DFT results

At the DFT (PBEsol) level, AlSc5N6 in P2/m (-3% uniaxial strain along [001]) shows a strain energy E_s of 12.63 meV atom⁻¹ and a uniaxial normal stress (compression negative) of -12.32 GPa.
At the PBE+D3(BJ) level, In2O2ClBr in Pmm2 (remark: without LO-TO splitting) shows an ω_max(Γ) of 604 cm^-1.
According to HSE06@PBE, NaICl2 in R-3m has a computed E_g^dir of 3.368 eV.
At the HSE06@PBE level, Ge2HfSiN4O2 in P1 shows a computed E_g^dir of 4.264 eV.
According to DFT (PBEsol), AlPbGeH in P3m1 (+3% uniaxial strain along [0001]) has an avg. transverse strain ε_T of -0.641 %.
At the DFT (PBEsol) level, Mn4GaAlB4 in C2/m shows a near-Fermi-level density of states (DOS, window half-width ≈ 0.2 eV) of 0.584 states/eV per atom, a spin polarisation of the electronic states near the Fermi level of 32.41 % and a max. atomic spin moment m_s of 0.419 Bohr magnetons.
At the HSEsol level, cubic Rb3Bi in Fm-3m (+0.75% uniaxial strain along [111]) shows a computed E_g^dir of 0.580 eV.
At the DFT-LDA level, MoTiCN in P4/mmm shows a density ρ of 7.377 g/cm^3, a mean NN distance of 2.115 Å, a lattice parameter a of 3.006 Å, a unit-cell edge length c of 4.231 Å and an average Mo-site bond length (6 nearest neighbors) of 2.122 Å.
At the RPBE level, CuNi in Fdd2 shows a max. atomic spin moment m_s of 0.341 Bohr magnetons and a total energy with respect to the P-6m2-ordered phase of 14.47 meV atom⁻¹.
According to DFT (PBE), spinel Ni2ZnO4 (spins ferromagnetic) has a magnetization M of 0.3 μB per atom.
According to rSCAN, NbPBr in P-6m2 has a near-Fermi-level density of states (DOS, window half-width ≈ 0.4 eV) of 0.643 states/eV per atom.
At the DFT (PBE) level, Si5C3Ge2 in I-4m2 (at 4.5 GPa) (remark: doubtful: the k-mesh, or the interpolation on it, may be too coarse) shows a near-Fermi-level density of states (DOS, window half-width ≈ 0.2 eV) of 0.163 states/eV per atom.
At the DFT (PBEsol) level, tetragonal SrZrO3 in I4/mcm (+2.4% biaxial strain in the (001) plane) (remark: doubtful) shows a strain energy E_s of 13.26 meV atom⁻¹.
According to PW91, BiAlPd4Y4 in P4/m (-1.5% uniaxial strain along [100]) (remark: doubtful) has a strain energy E_s of 1.269 meV atom⁻¹.
According to DFT (PBE), cubic PbTiO3 in Pm-3m (started as Pmmm) has a V/N of 12 Å³/atom. Experiment gives PbTiO3 (P4mm) a volume of 12.66 Å³/atom (90 K, diffraction).
At the DFT (PBE) level, Nb3HfSi2C6 in P3m1 shows a computed bandgap energy of 0.0 eV.
According to DFT (PBE), Sc3Al2N5 in R-3m (+1.5% uniaxial strain along [11-20]) has a V/N of 10 Å³/atom.
According to PBE+U, Fe2Cr3MgO8 in Cm has a V/N of 11 Å³/atom.
At the DFT (PBE) level, Cu3NaO2 in R-3m shows a V/N of 15 Å³/atom.
At the SevenNet-l3i5 (machine-learned potential) level, HgMgO2 in P3m1 shows a ΔE_f of -1.3 eV atom⁻¹.
According to DFT-LDA, a 2D slab of Bi2Se2Te has an E_vac − E_CBM of 5.0 eV.
According to DFT (PBEsol), chromium vanadate (CrVO4) in Cmcm (on the lattice of CrPO4) has a computed bandgap energy of 0.2 eV. As measured, CrVO4 (Cmcm) has an optical gap of 2.62 eV (from a Tauc plot for direct transitions, at room temperature, by optical absorption, on a pressed polycrystalline pellet).
At the DFT (PBE) level, SnOsO in Pmn2_1 (remark: doubtful: it relaxed to a cell whose proportions differ from the given one's by over 8%) shows a ΔE_f of -0.1 eV atom⁻¹.
At the rev-vdW-DF2 level, GaAlY6C2 in Fm-3m shows a computed bandgap energy of 0.0 eV.
At the DFT (PBEsol) level, silver (Ag) in Fm-3m shows a near-Fermi-level density of states (DOS, window half-width ≈ 0.2 eV) of 0.262 states/eV per atom and a Fermi-surface average of v_F of 14.18 10⁵ m/s.
According to MACE-MPA-0 (machine-learned potential), CuW2Ti2 in Cm (-1% uniaxial strain along [010]) has a strain energy E_s of 0.598 meV atom⁻¹ and a uniaxial normal stress (compression negative) of -1.239 GPa.
According to PET-MAD-S 1.6 (machine-learned potential), HfSi3C2Ge2 in Cm has a G_Hill of 72.36 GPa and a modulus of elasticity (Hill average) of 181.9 GPa.
At the DFT (PBE) level, InScN2 in P4/mmm (+1% uniaxial strain along [001]) (remark: without LO-TO splitting) shows an ω_max(Γ) of 483 cm^-1.
At the DFT-LDA level, rutile (titanium dioxide) (+3% biaxial strain in the (100) plane) shows a V/N of 10 Å³/atom. As measured, unstrained TiO2 (P42/mnm) has a volume of 10.40 Å³/atom (diffraction).
According to r2SCAN meta-GGA, AlGaInP3 in P3m1 has a hole effective mass (harmonic mean over directions) of 0.283 m₀.
At the DFT-LDA level, 3R-NbSe2 in R3m shows a near-Fermi-level density of states (DOS, window half-width ≈ 0.2 eV) of 0.852 states/eV per atom, a Fermi-surface average of v_F of 2.704 10⁵ m/s, a polarization-averaged intraband plasma energy of 3.092 eV, an in-plane Drude plasma frequency of 3.452 eV, an intraband plasma energy for polarisation parallel to the c axis of 2.202 eV and a mean ρ_0 × λ over crystal directions of 15.75 10⁻¹⁶ Ω m². Measurements on NbSe2 (P63/mmc) find a plasma energy of 2.71 eV (in the basal plane, from the integrated optical conductivity, on a single crystal) and a plasma energy of 1.21 eV (along c, conductivity sum rule to 8).
According to LAK, D022 niobium trialuminide in I4/mmm has a V/N of 16 Å³/atom.